Experiment gives unstrained AlAs (F-43m) a smallest direct gap of 3.0 eV (298 K). zinc-blende AlAs (F-43m) (-3% uniaxial strain along [111]) was studied in HSE06@PBE, where its computed lowest direct bandgap equals 2.642 eV.

YTiGa (P4/nmm) was studied in r2SCAN meta-GGA, where its ΔH$_f$ equals -0.49 eV atom⁻¹.

Within PET-OMat-S+D3(BJ) (machine-learned potential), Al$_4$As$_3$P (P$\bar{4}$3m) is found to have a compression modulus of 76 GPa.

ceria (CeO$_2$) (Fm$\bar{3}$m) (-1.5% biaxial strain in the (001) plane) was studied in DFT (PBEsol) (remark: doubtful), where its orientationally averaged effective hole mass (harmonic average) equals 1.330 mₑ.

GaBP$_2$ (P3m1) (+2% biaxial strain in the (0001) plane) was studied in GW (G0W0 from PBE), where its computed lowest direct bandgap equals 1.576 eV.

Na2Te (Fm-3m) was studied in DFT (PBE), where its computed lowest direct bandgap equals 2.018 eV.

Experimentally, Pt (Fm-3m) has a volume of 15.08 Å³/atom (diffraction). Within DFT (PBE), fcc Pt is found to have a volume per atom of 15.6 Å³ per atom.

In the lab, TiB2 (P6/mmm) shows a density of 4.52 g/cm³ (AlB2 type, X-ray density) and a = 3.025, c = 3.233 Å (AlB2 type). AlB2-type TiB$_2$ (P6/mmm) was studied in DFT (PBEsol), where its density ρ equals 4.592 g/cc, its average distance from each atom to its closest neighbor equals 1.949 Å, its lattice parameter a equals 3.018 Å, its lattice constant c equals 3.185 Å and its average distance from the Ti site to its 12 nearest neighbors equals 2.361 Å.